Simulation summary

At the PBEsol level, tetragonal RhTi3Zn2 (P4mm) shows a volume of 14.9 Å³ per atom.
At the HSE06 level, Au8Sn (I4/mmm) shows a volume of 18.1 Å³ per atom.
At the SevenNet-l3i5 (machine-learned potential) level, hexagonal H6HfK2 (P-62m) shows a volume of 12.4 Å³ per atom.
According to PBEsol, Ca2Pd6Si (R-3m) has a volume of 17.0 Å³ per atom.
According to r2SCAN, tetragonal NiPt2Y3 (P4/mmm) has a volume of 20.5 Å³ per atom.
At the SevenNet-l3i5 (machine-learned potential) level, tetragonal BaF10La2Sr (I4/mmm) shows a volume of 15.5 Å³ per atom.
According to vdW-DF3-opt1, rhombohedral Hf3Ta3VZr2 (R3) has a volume of 19.3 Å³ per atom.
At the LDA level, tetragonal Br2Na4O (I4/mmm) shows a volume of 20.2 Å³ per atom. Measurements on Br2Na4O (I4/mmm) find a volume of 21.77 Å³/atom (diffraction).
According to EAM (force field), rhombohedral Al4Cu (R-3m) has a volume of 14.8 Å³ per atom.
At the rigid-ion Morse (force field) level, hexagonal BaO2Sr (P-6m2) shows a volume of 18.9 Å³ per atom.
According to PBEsol, orthorhombic Mg2O3Sr (Immm) has a volume of 12.1 Å³ per atom.
At the LDA level, monoclinic TiS2 (titanium disulphide) (C2/m) shows a volume of 17.7 Å³ per atom. Experimentally, TiS2 (P-3m1) has a volume of 18.96 Å³/atom (diffraction).
At the PBEsol level, monoclinic Ag3AuCa2S8Si2 (P2) shows a volume of 20.7 Å³ per atom.
At the PBEsol level, tetragonal CoHfSi2Zr (I-4m2) (remark: doubtful: it relaxed to a cell whose proportions differ from the given one's by over 8%) shows a volume of 16.2 Å³ per atom.
At the PBEsol level, Na2AuCoO4 (Amm2) (remark: not the ground state) shows a volume of 14.0 Å³ per atom.
According to PET-OMat-S (machine-learned potential), tetragonal Ni5Ru4V4 (I4/m) has a volume of 12.5 Å³ per atom.
At the PBEsol level, monoclinic AlAsGeSr2 (P2_1/m) shows a volume of 28.7 Å³ per atom.
At the r2SCAN level, orthorhombic AgGaO4Zn2 (I222) shows a volume of 12.7 Å³ per atom.
At the PBEsol level, CaMg3O8 (R-3) shows a volume of 10.2 Å³ per atom.
According to HSE06+D3, monoclinic InSSb (Cm) has a volume of 28.0 Å³ per atom.
At the PBEsol level, trigonal ClH2K3 (P-3m1) shows a volume of 25.0 Å³ per atom.
At the EAM (force field) level, Co2Ni3Cu2 (Cm) shows a volume of 11.2 Å³ per atom.
According to OFR2, Cd2YAg (Imm2) has a volume of 21.0 Å³ per atom.
At the PBEsol level, monoclinic MnNi3Pd (Cm) shows a volume of 11.4 Å³ per atom.